SCAN run on intermetallic LuPd3 (Pm-3m, No. 221) finished: volume = 16.3 Å³/atom [measured: volume 16.43 Å³/atom (diffraction)]